Computed values

compound & symmetry & experiment & functional & result \\
\hline
LiNi2O2F & P4/nmm, no. 129 & - & r2SCAN+U & largest atom-resolved magnetic moment 1.67 Bohr magnetons; magnetization 0.00 T; energy gain of the FM state over the most stable alternative spin configuration -96 meV per magnetic atom \\
CsMn2AsPo & C2/m, no. 12 & - & r2SCAN+rVV10 & crystal density 5.91 g/cm3; energy above the convex hull of competing phases -3 meV atom⁻¹; atomization energy per atom 3.32 eV/atom \\
(N2O)(Br2) & P21, no. 4 & - & r2SCAN+rVV10 & calculated lowest direct bandgap 2.22 eV \\
CsPdF3 & P63/mmc & - & r2SCAN meta-GGA & formation energy from the elements -2.05 eV/atom \\
NaLaTiReO6 & P21, no. 4 & - & a learned potential, on a structure that the potential relaxed and DFT didn't & volume of the MLFF-optimized structure without DFT optimization 11.82 A^3/atom; MLIP formation energy (MLIP-relaxed structure, no DFT relaxation) -2.740 eV/atom; machine-learned force field energy above the hull of competing phases (MLFF-optimised geometry, not optimised by DFT) 41 meV atom⁻¹ \\
TlF (thallium fluoride) & I-43d, no. 220 & TlF (Pma2): volume 20.52 Å³/atom (diffraction) & r2SCAN+rVV10 & V/N 25.3 A^3/atom \\
KAgSe & P4/nmm & density 4.84 g/cm³ (PbFCl type, X-ray density, X-ray diffraction) & rev-vdW-DF2 & crystal density 4.87 g/cm3; energy above the convex hull of competing phases 25 meV atom⁻¹ \\
WCo5P3 & Amm2, no. 38 & - & r2SCAN meta-GGA & crystal density 9.46 g/cm3; energy above the convex hull of competing phases 79 meV atom⁻¹; atomization energy per atom 4.99 eV/atom; total density of states (TDOS) at EF 0.66 per eV per atom \\